formula  space group  system  expt.  method  remark  result
cubic perovskite BaZrO₃  -  -  Poisson's ratio 0.237 (polycrystal, 96% dense, 298 K)  r2SCAN  doubtful: two programs disagree under PBEsol  stiffness matrix element C11 321.4 GPa; isotropic Poisson ratio (VRH) 0.244; vL (polycrystal) 6.953 km/s
Al4P3As  Amm2  +1.2% uniaxial strain along [010]  -  GFN1-xTB (tight binding)  -  V/N 21.5 Å3/atom
MoReS2Se2  -  sheet, -0.75% biaxial strain in its plane  -  PBEsol  doubtful  work function φ 4.09 eV
LiBeBi  P4/nmm  -  -  PBE+D3(BJ)  -  V/N 17.9 Å3/atom
Mg₂ZnSTe₂  P3m1  -  -  PBE  -  Debye temperature ΘD from the average sound velocity 203.0 K
TaNbO₅  P2₁/m  under biaxial strain of +0.8% in the (001) plane  -  PBEsol  -  effective mass of electrons 0.62 mₑ
B2 MgPd  -  +3% axial strain along [001] at fixed cross-section  -  PBEsol  -  mean density of states in a window of roughly ±0.2 eV centred on EF 0.417 states/eV per atom; uniaxial stress (tension positive) 2.139 GPa
ordered Si₁.₅Ge₀.₅C  Imm2  under biaxial strain of -3% in the (001) plane  -  PET-OMat-S (machine-learned potential)  -  V/N 12.8 Å3/atom
cubic SrHfO₃  -  -  SrHfO3 (Pnma): band gap 6.1 eV (film, spectroscopic ellipsometry)  PW91  -  computed minimum direct band gap 4.065 eV
LiNaClBr  R3m  +3% biaxial strain in the (0001) plane, other dimensions held  -  r2SCAN  -  direction-averaged optical dielectric constant 2.675
GaY₂BN₄  Cm  -  -  LDA  doubtful: it includes the strain energy of another functional's geometry  heat of formation -1.23 eV atom⁻¹
MgLi₂  Fd3̄m  under biaxial strain of +1% in the (001) plane  -  LDA  without LO-TO splitting  highest Γ-point phonon frequency 538 cm^-1